Computed values

Within DFT-r2SCAN, W3Nb2C3N2 (Amm2, no. 38) is found to have a V/N of 10.6 Å3/atom. K3SnS3 (R-3) was studied in r2SCAN+rVV10, where its density equals 2.67 g/cm^3, its decomposition energy (negative if stable) equals 10 meV atom⁻¹ and its E_coh equals 3.42 eV per atom. TcK2H9 (P-62m, no. 189) was studied in DFT-r2SCAN, where its V/N equals 12.0 Å3/atom. Within DFT-r2SCAN, Cu2TiP (Cmcm, no. 63) is found to have a logarithmically averaged phonon energy ħω_log of 20.5 meV, a r2SCAN London penetration depth λL in the clean limit of 64 nm, a ξ_clean (r²SCAN) of 349 nm, a Fermi-surface variation of the superconducting energy gap Δ calculated with r2SCAN of 148 % and a λ⟨ω²⟩ (r2SCAN) of 297 meV². Within r2SCAN+rVV10, ThCBr (C2/m) is found to have a second-highest principal plasma energy divided by the highest of 0.86. Within DFT-HSE06, BaBi2Sb2O9 (I4/mmm) is found to have a computed minimum direct band gap of 2.39 eV. Within Boltzmann equation in r2SCAN, K3Nb3O6(BO3)2 (P31m) (temperature: 300, grain: 20) is found to have a r2SCAN BTE mode-averaged phonon linewidth normalized by frequency at 300 K of 10.5 %. Within rev-vdW-DF2, Li3Al2 (R-3m) is found to have a net magnetization of 0.00 μB/atom. Within vdW-DF3-opt2, NbAs (I4_1md, no. 109) is found to have a density of 7.98 g/cm^3, a decomposition energy (negative if stable) of -101 meV atom⁻¹ and an electronic DOS g(EF) of 0.07 per eV per atom. When it is measured, the density is 7.93 g/cm³ (tetragonal). CdTlLiS2 (R3m, no. 160) was studied in DFT-r2SCAN, where its formation energy from the elements equals -0.80 eV per atom. Within r2SCAN+rVV10, RuLaSi (P4/nmm, no. 129) is found to have a density of 6.98 g/cm^3, a decomposition energy (negative if stable) of -35 meV atom⁻¹, an E_coh of 6.08 eV per atom and an electronic DOS g(EF) of 0.73 per eV per atom. alpha-NbO2 (I4_1/a, no. 88) was studied in DFT-r2SCAN (remark: without LO-TO splitting), where its highest optical phonon frequency at Γ equals 777 cm-1. CuLi3 (P6_3/mmc, no. 194) was studied in DFT-r2SCAN, where its computed electronic band gap equals 0.00 eV. MoPa3 (Fm-3m, no. 225) was studied in DFT-r2SCAN, where its density equals 14.83 g/cm^3, its decomposition energy (negative if stable) equals 283 meV atom⁻¹, its E_coh equals 5.91 eV per atom and its electronic DOS g(EF) equals 2.83 per eV per atom. Within DFT-r2SCAN, K3NbS4 (R3m) is found to have a net magnetization of 0.00 μB/atom. Within DFT-HSE06, AlTlTeO6 (P312, no. 149) is found to have a formation energy from the elements of -1.50 eV per atom. Within DFT-r2SCAN, VPbO4 (I4_1/amd, no. 141) is found to have a net magnetization of 0.00 μB/atom. AlNaCs2Sb2 (Ibam, no. 72) was studied in DFT-r2SCAN, where its net magnetization equals 0.00 μB/atom. Within r2SCAN+rVV10, InBr3 (R-3c) is found to have a formation energy from the elements of -0.93 eV per atom. Experiment gives InBr3 (C2/m) a formation enthalpy of -97.2 kcal/mol (298 K). Within DFT-PBEsol, RhYSi3 (I4mm, no. 107) is found to have a computed electronic band gap of 0.00 eV. half-Heusler PtTiGe (F-43m, no. 216) (element: Ge) was studied in PBEsol, harmonic, where its lowest Γ-point optical phonon frequency (PBEsol, negative if imaginary) equals 199 cm-1, its GGA-PBEsol frequency of the top Gamma-point phonon excluding the LO shift equals 247 cm-1, its PBEsol-calculated frequency of the lowest-lying cell-doubling phonon (negative for an unstable mode) equals 85 cm-1, its most negative imaginary-mode wavenumber calculated with the PBEsol functional (0 if none) equals 0 cm-1, its maximum phonon frequency (PBEsol) equals 300 cm-1 and its PBEsol mean phonon frequency ⟨ω⟩ equals 190 cm-1. Within DFT-r2SCAN, SnCaP2Se6 (P-1, no. 2) is found to have a V/N of 25.7 Å3/atom. Within DFT-r2SCAN, InRh4Tb3 (P4/mmm, no. 123) (remark: 4f moments left out) is found to have a net magnetization of 0.00 μB/atom. Nb3Pb2TlO10 (P3m1, no. 156) was studied in DFT-r2SCAN, where its computed electronic band gap equals 1.41 eV. ZnBa2O2Br2 (C2/m, no. 12) was studied in r2SCAN+rVV10, where its formation energy from the elements equals -2.43 eV per atom. Within r2SCAN with independent particles and HSE06's gap, SnRuTiMg (F-43m, no. 216) is found to have a photovoltaic efficiency limit for an absorber thickness of 30 nm of 18.7 %. KIO3 (P-42_1c, no. 114) was studied in DFT-r2SCAN, where its formation energy from the elements equals -0.99 eV per atom. In experiments on KIO3 (P1), the formation enthalpy is -121.7 kcal/mol, or -1.0555 eV/atom. Within DFT-r2SCAN, Mg7Bi (P-6m2) is found to have a formation energy from the elements of -0.03 eV per atom. Within DFT-HSE06, GeP (P63/mmc) is found to have a computed minimum direct band gap of 1.86 eV. Experimentally, GeP (C2/m) has a band gap of 0.9 eV. zircon-type ScPO4 (I41/amd) was studied in evGW0, where its computed electronic band gap equals 8.55 eV. In experiments on ScPO4 (I41/amd), the optical gap is 7.0 eV (single crystal, excitonic). Al9Ag3Cu (I4mm, no. 107) was studied in r2SCAN+rVV10, where its V/N equals 15.6 Å3/atom. KIrAs (P4/nmm) was studied in anisotropic Eliashberg theory in PBEsol, where its superconducting transition temperature from anisotropic Eliashberg theory equals 0.7 K.